Simulation summary

With r²SCAN+D3, we obtain for tetragonal Rb2Cu2TiS4 in P4_2/mcm, #132 a formation energy of -1.24 eV per atom.
Calculations on orthorhombic CrC6O6 in Pnma, #62 with LDA yield a formation energy of -0.79 eV per atom.
When SiAs2 (Pbam) is measured, the formation enthalpy is -11.1 kJ/mol, or -0.03835 eV/atom (298 K, direct synthesis drop calorimetry). Calculations on cubic SiAs2 with r²SCANh yield a formation energy of 0.04 eV per atom.
Measurements on MnSe2 (Pa-3) find a formation enthalpy of -180.5 kJ/mol (298 K). Calculations on pyrite-type MnSe2 with r²SCAN yield a formation energy of -0.63 eV per atom.
As measured, Ni3Si (Pm-3m) has a formation enthalpy of -35.5 kcal/mol (β', cubic). Calculations on L12 Ni3Si with vdW-DF3-opt2 yield a formation energy of -0.46 eV per atom.
Calculations on calcite-type FeBO3 in R-3c, #167 with revPBE yield a formation energy of -1.65 eV per atom.
Calculations on calcium ferrite-type SrIn2O4 with optB86b-vdW yield a formation energy of -2.16 eV per atom.
In experiments on CaAl2 (Fd-3m), the formation enthalpy is -100 kJ/mol. Calculations on C15 CaAl2 in Fd-3m with BEEF-vdW, with its ensemble's spread yield a formation energy of -0.32 eV per atom.
Experimentally, MnB (Pnma) has a formation enthalpy of -75.3 kJ/mol (298 K). Calculations on beta-MnB with r²SCAN+D3 yield a formation energy of -0.51 eV per atom.
With RPBE, we obtain for cubic Fe2MnGa in Fm-3m, #225 a formation energy of -0.04 eV per atom.
With r²SCAN, we obtain for hexagonal Zr5Ge3 in P6_3/mcm, #193 a formation energy of -0.87 eV per atom.
In experiments on Ag2Te (P21/c), the formation enthalpy is -37.3 kJ/mol, or -0.129 eV per atom. With LDA, we obtain for beta-Ag2Te a formation energy of -0.01 eV per atom.
Calculations on La2Hf2O7 pyrochlore with PBE+D3 yield a formation energy of -3.60 eV per atom.
Measurements on CuCl2 (C2/m) find a formation enthalpy of -223.4 kJ/mol (298 K). With PET-OMATPES (a learned potential that was trained on r²SCAN), at its own relaxed structure and not DFT's, we obtain for tolbachite (CuCl2) a formation energy of -0.74 eV per atom.
With r²SCAN+D4, we obtain for Sr2SnSe5 in P21212 a formation energy of -1.38 eV per atom.
With PBE+D3, we obtain for α-Li3BO3 a formation energy of -2.34 eV per atom.
In experiments on AlH3 (R-3c), the formation enthalpy is -11.4 kJ/mol, or -0.0295 eV per atom (by calorimetry). Calculations on rhombohedral AlH3 in R-3c, #167 with rVV10 yield a formation energy of -0.08 eV per atom.
Calculations on zircon-type BiVO4 with PBE+U yield a formation energy of -2.13 eV per atom.
Calculations on orthorhombic Fe4O5 in Cmcm, #63 with GGA-PBEsol yield a formation energy of -1.11 eV per atom.
As measured, PbO (P4/nmm) has a formation enthalpy of -219.4 kJ/mol (litharge, 298.15 K). Calculations on tetragonal PbO in P4/nmm, #129 with revPBE (remark: it relaxed far from the starting structure) yield a formation energy of -1.02 eV per atom.
Calculations on wurtzite-stannite Cu2CdGeS4 in Pmn2_1, #31 with SCAN yield a formation energy of -0.50 eV per atom.
With RPBE, we obtain for Co3Sn2S2 in R-3m a formation energy of -0.26 eV per atom.
In the lab, MgF2 (P42/mnm) shows a formation enthalpy of -263.5 kcal/mol, or -3.809 eV/atom (single crystal, 298 K). Calculations on rutile MgF2 in P42/mnm with PET-MAD (a learned potential that was trained on r²SCAN), at its own relaxed structure and not DFT's yield a formation energy of -3.85 eV per atom.
Calculations on BaGd2ZnO5 in Pnma with revPBE+D3 yield a formation energy of -2.83 eV per atom.